PBEsol predicts that Pb5CdSe3S3 (No. 123) (remark: doubtful: the gap is so narrow that the bands may be crossed or inverted) has a calculated energy gap of 0.12 eV. HSE06 gives Pd2Au3CuIn3 (P-62m) (at 5 GPa) a calculated energy gap of 0.00 eV. SCAN+rVV10 gives Ba3Sn2Ge2 (Immm) a calculated energy gap of 0.00 eV. r²SCAN gives Y2NiAl4Ge2 (I4/mmm) (-2.4% biaxial strain in the (110) plane) a calculated energy gap of 0.00 eV. optPBE-vdW gives In2AsPS6 (No. 47) a calculated energy gap of 0.89 eV. rev-vdW-DF2 predicts that TiSOCl6 (No. 2) has a calculated energy gap of 2.32 eV. HSE06 predicts that the potassium lithium rhodium fluoride K2LiRhF6 (No. 225) has a calculated energy gap of 4.49 eV. optB86b-vdW gives dimolybdenum trisulfide (No. 11) a calculated energy gap of 0.00 eV. HSE06 gives high tridymite (silicon dioxide) (strained +1.5% in shear between [11-20] and [0001]) a calculated energy gap of 7.18 eV. Experiment gives unstrained SiO2 (phase not stated) a band gap of 9.0 eV (indirect). HSE06 predicts that the manganese sulfide Mn5S6 (No. 163) (remark: not the ground state) has a calculated energy gap of 0.00 eV. r²SCAN gives the cadmium gallium hafnium oxide CdGa2HfO6 (No. 187) a calculated energy gap of 0.00 eV. vdW-DF-cx predicts that the potassium thallium zinc phosphide KTlZn2P2 (No. 164) has a calculated energy gap of 0.69 eV. HSE06 gives the barium indium oxide Ba3In2O6 (No. 139) (ε_biax = -1.6% in the (001) plane) a calculated energy gap of 2.20 eV. When unstrained Ba3In2O6 (tetragonal, I4/mmm) is measured, the band gap is 2.8 eV (powder). BLYP gives o-hafnium dioxide (No. 29) a calculated energy gap of 4.40 eV. When HfO2 (amorphous) is measured, the band gap is 5.7 eV (electron energy loss spectroscopy). r²SCAN+D3(BJ) gives C8H6N2O2S4 (P-1) (at 1.5 GPa) a calculated energy gap of 1.09 eV. HISS predicts that the rubidium iridium sulfide RbIrS2 (No. 164) has a calculated energy gap of 2.99 eV. HSE06+D3(BJ) predicts that C10H8BrP3O2 (No. 11) has a calculated energy gap of 3.11 eV. HSE06 gives Ti3MoC3N (No. 160) a calculated energy gap of 0.00 eV. HSE06 predicts that SnGe4S2Te3 (No. 8) has a calculated energy gap of 0.50 eV. HSEsol predicts that Co6NiTa2V2 (P3m1) (-1.5% biaxial strain in the (0001) plane) has a calculated energy gap of 0.00 eV. r²SCAN predicts that AlBN2 (No. 156) has a calculated energy gap of 4.90 eV. LDA gives the lead tin magnesium sulfide Pb2Sn2MgS5 (No. 160) (under 4 GPa) a calculated energy gap of 0.00 eV. B1WC gives Rb2NaSbO4 (No. 82) a calculated energy gap of 4.28 eV. HSE06 predicts that intermetallic TiPt2Al (No. 123) has a calculated energy gap of 0.00 eV. HSE06+D3 gives bismuth disulfide (No. 12) (in the unit cell of SbS2) a calculated energy gap of 1.45 eV. When BiS2 (monoclinic high-pressure phase, C2/m) is measured, the band gap is 1.1 eV (powder, UV-Vis-NIR spectroscopy). LDA gives germanium monoselenide (No. 194) a calculated energy gap of 0.00 eV. When GeSe (orthorhombic, Pnma) is measured, the band gap is 1.16 eV. GW (G0W0 from r²SCAN) predicts that the magnesium mercury zinc telluride Mg2HgZn2Te5 (No. 119) has a calculated energy gap of 2.15 eV. evGW0@r²SCAN gives Mg3S2Te (No. 164) a calculated energy gap of 1.46 eV. PBEsol predicts that tetrataenite (NiFe) (+1.5% strain applied along the [110] axis) has a calculated energy gap of 0.00 eV. HSE06 predicts that intermetallic Ni2CuAl4 (No. 160) has a calculated energy gap of 0.00 eV. HSE06 predicts that BiAs2InSe2Te4 (Pm) (-3% biaxial strain in the (001) plane) has a calculated energy gap of 0.38 eV. SCAN predicts that Rb2CdGeTe4 (No. 121) (in the unit cell of Cs2CdGeTe4) has a calculated energy gap of 1.20 eV.